DFT results

Within TM, GaPdRuHf (space group I4̄m2, no. 119) is found to have a DOS within ~0.2 eV of E_F of 0.268 states/eV per atom and a mean Fermi velocity ⟨v_F⟩ of 6.854 10⁵ m/s. Within r²SCAN0, Zr₂Te₃SeCl₄ (space group Cm, no. 8) is found to have a computed lowest direct band-gap energy E_dir of 2.421 eV. Ca₂Sr₂I₃Br₅ (space group Cm, no. 8) was studied in DFT (LDA), where its volume equals 34.8 Å3/atom. MnRb₂F₅Br (space group I4mm, no. 107) was studied in r²SCAN+rVV10, where its electron effective mass m* equals 1.20 m₀. In₃AlP₂AsSb (space group P1, no. 1) (under uniaxial strain of +2% in the [010] direction) was studied in DFT-PBEsol, where its lowest optical phonon frequency at Γ (imaginary shown as negative) equals 54.87 cm⁻¹. RhIn2 (space group Fm-3m) was studied in DFT-HSE06, where its DOS within ~0.2 eV of E_F equals 0.424 states/eV per atom, its mean Fermi velocity ⟨v_F⟩ equals 10.55 10⁵ m/s, its G_VRH equals 31.93 GPa, its Hill-averaged Young's modulus equals 87.00 GPa, its C11 equals 148.7 GPa and its C12 equals 83.72 GPa. Within vdW-DF2, AgPt₃ (space group C2/m, no. 12) is found to have a volume of 17.8 Å3/atom. Experiment gives AgPt3 (Pm-3m) a volume of 14.83 Å³/atom (diffraction). Within DFT-PBEsol, CuNa₂AsS₄ (space group I4̄2m, no. 121) (remark: doubtful) is found to have an electron effective mass m* of 0.49 m₀.